Calculated properties

Task: estimate the DFT (PBEsol) result for RhNiAg4 (space group Pmmm).
Answer: heat of formation 0.25 eV per atom

Task: estimate the r2SCAN meta-GGA result for CdGa2SiAs4 (space group I-42m).
Answer: mass density 5.149 g/cm³, ⟨d<sub>NN</sub>⟩ 2.421 angstrom, a-axis lattice constant 5.781 angstrom, c 11.19 angstrom and mean distance d<sub>avg</sub> of the 4 nearest atoms from the Si site 2.362 angstrom

Task: estimate the DFT (PBEsol) result for SrLaRh<sub>2</sub>N<sub>2</sub> (space group P-4m2).
Answer: heat of formation -0.79 eV per atom

Task: estimate the SG4 result for SnCd<sub>4</sub>Se<sub>5</sub> (space group I-4) (ε<sub>biax</sub> = +1% in the (001) plane).
Answer: total energy per atom referenced to zero strain 0.452 meV atom⁻¹ and mean in-plane stress (negative in compression) 0.278 GPa

Task: estimate the DFT (PBEsol) result for Cs<sub>2</sub>TiBr<sub>5</sub>I (space group I4mm).
Answer: compression modulus 11 GPa

Q: What does vdW-DF-cx give for In<sub>2</sub>Al<sub>3</sub>As<sub>3</sub>Sb<sub>2</sub> (space group Imm2)?
A: The hole effective mass m<sub>h</sub>* harmonically averaged over directions is 0.114 m_0.

Task: estimate the MS1 result for Ba2ZnCu (space group P4/mmm).
Answer: electronic density of states near the Fermi level (within about 0.2 eV) 1.095 states/eV per atom

Q: What does rev-vdW-DF2 give for Zr<sub>3</sub>Se<sub>2</sub>Te<sub>4</sub> (space group P-3m1)?
A: The electronic density of states near the Fermi level (within about 0.2 eV) is 0.315 states/eV per atom.

Q: What does PET-OMAD-S (machine-learned potential) give for Y<sub>2</sub>LiSn (space group P4/mmm)?
A: The lowest optical phonon frequency at Γ (imaginary shown as negative) is 84.82 1/cm.

Q: What does MACE-MPA-0+D3(BJ) (machine-learned potential) give for C<sub>5</sub>N<sub>4</sub> (space group R3c) (2 GPa) (remark: without LO-TO splitting)?
A: The ω<sub>max</sub>(Γ) is 2330 1/cm.

Task: estimate the HSE06 hybrid DFT result for Ca<sub>3</sub>BBiO<sub>3</sub> (space group P6<sub>3</sub>/mmc) (in the unit cell of Ca<sub>3</sub>BSbO<sub>3</sub>).
Answer: calculated E<sub>gap</sub> 2.69 eV

Task: estimate the r2SCAN meta-GGA result for Li3TaO4 (space group C2/m) (+2% biaxial strain in the (001) plane).
Answer: a-axis lattice constant 10.02 angstrom, b-axis length 3.102 angstrom, c 5.091 angstrom, mass density 5.743 g/cm³, ⟨d<sub>NN</sub>⟩ 1.982 angstrom and shortest O nearest-neighbour distance 1.935 angstrom

Q: What does rSCAN give for Co<sub>3</sub>Si (space group P6<sub>3</sub>/mmc) (ε<sub>biax</sub> = +1% in the (10-10) plane)?
A: The calculated E<sub>gap</sub> is 0.00 eV.
Experiment gives unstrained Co3Si (phase not stated) a band gap of 0 eV (metallic, no gap).

Task: estimate the r2SCAN meta-GGA result for TiGe (space group Immm).
Answer: mass density 5.641 g/cm³, ⟨d<sub>NN</sub>⟩ 2.578 angstrom, a-axis lattice constant 4.076 angstrom, b-axis length 5.847 angstrom, c 11.91 angstrom and mean distance d<sub>avg</sub> of the 4 nearest atoms from the Ti site 2.646 angstrom
Experimentally, TiGe (orthorhombic, Pmm2) has a density of 5.86 g/cm³.

Q: What does r2SCAN+rVV10 give for SnSi<sub>4</sub>O<sub>9</sub> (space group C2) (remark: doubtful)?
A: The hole effective mass m<sub>h</sub>* harmonically averaged over directions is 2.787 m_0.

Task: estimate the AM05 result for AlB4N5 (space group R3m).
Answer: calculated E<sub>gap</sub> 2.74 eV

Q: What does r2SCAN meta-GGA give for La<sub>2</sub>Ag<sub>2</sub>ZnHgGa<sub>4</sub> (space group C222)?
A: The heat of formation is -0.51 eV per atom.

Task: estimate the vdW-DF-cx result for AgZn<sub>2</sub>AlS<sub>4</sub> (space group I-42m) (remark: doubtful: it includes the strain energy of another functional's geometry).
Answer: heat of formation -0.86 eV per atom

Task: estimate the DFT (PBEsol) result for YGa4AlP6 (space group P3m1) (remark: doubtful).
Answer: CBM effective mass 0.93 m_0

Task: estimate the WC result for Ni6Ge2Si (space group P-62m) (remark: doubtful: it includes the strain energy of another functional's geometry).
Answer: heat of formation -0.44 eV per atom

Q: What does PET-MAD-S 1.6 (machine-learned potential) give for LuSc<sub>3</sub>Hf<sub>2</sub>C<sub>4</sub> (space group C2)?
A: The frequency of the highest optical mode at Γ in the computed cell is 588.4 1/cm and the E<sub>mix</sub> (ref. Sc<sub>2</sub>HfC<sub>2</sub> and Lu<sub>2</sub>HfC<sub>2</sub>, both Immm) is 3.378 meV atom⁻¹.

Task: estimate the DFT (PBEsol) result for CaMgTe<sub>2</sub> (space group R-3m).
Answer: static refractive index n(0) averaged over directions 2.770 and birefringence (n<sub>e</sub> − n<sub>o</sub>) 0.013

Task: estimate the r2SCANh result for silicon phosphide (space group P-3m1).
Answer: calculated direct gap E<sub>g</sub>,dir 2.706 eV
Measurements on SiP (Cmc21) find a band gap of 1.71 eV.

Task: estimate the r2SCAN meta-GGA result for BaCuAlSi2 (space group I-4m2).
Answer: a-axis lattice constant 4.392 angstrom, c 10.29 angstrom, mass density 4.754 g/cm³, ⟨d<sub>NN</sub>⟩ 2.699 angstrom, shortest Si nearest-neighbour distance 2.512 angstrom and largest Si–ligand distance in the first coordination shell 2.560 angstrom

Q: What does HSE06 hybrid DFT give for BaCaSe2O6 (space group R-3)?
A: The mass density is 4.229 g/cm³, the ⟨d<sub>NN</sub>⟩ is 1.875 angstrom, the a-axis lattice constant is 5.713 angstrom, the c is 17.97 angstrom and the mean distance d<sub>avg</sub> of the 6 nearest atoms from the Ca site is 2.375 angstrom.

Task: estimate the r2SCAN meta-GGA result for yttrium pyrogermanate (space group C2/m) (+2% (001) biaxial strain, out-of-plane dimension fixed).
Answer: calculated E<sub>gap</sub> 4.54 eV

Q: What does ωB97X give for Ga<sub>4</sub>TeS<sub>3</sub> (space group P3m1) (ε<sub>biax</sub> = -1.5% in the (0001) plane)?
A: The calculated direct gap E<sub>g</sub>,dir is 5.201 eV.

Task: estimate the AM05 result for La<sub>2</sub>Zn<sub>2</sub>AsSbO<sub>2</sub> (space group P4mm).
Answer: cell volume per atom 19.6 A^3/atom

Task: estimate the DFT-LDA result for SrCa<sub>2</sub>Te<sub>3</sub> (space group P-3m1).
Answer: heat of formation -1.72 eV per atom

Task: estimate the DFT (PBEsol) result for MgAg<sub>4</sub>P<sub>2</sub> (space group P4<sub>2</sub>/mnm).
Answer: heat of formation -0.05 eV per atom

Task: estimate the DFT (PBEsol) result for CsRbTeF<sub>4</sub>Br<sub>2</sub> (space group I-4m2).
Answer: heat of formation -2.06 eV per atom

Q: What does HSE06 hybrid DFT give for SrAgAuAl<sub>3</sub> (space group P6<sub>3</sub>/mmc)?
A: The polycrystalline P-wave velocity is 4.669 km s⁻¹, the transverse wave speed c<sub>T</sub> in a polycrystalline solid is 2.711 km s⁻¹ and the θ<sub>D</sub> from the mean sound velocity is 329.2 K.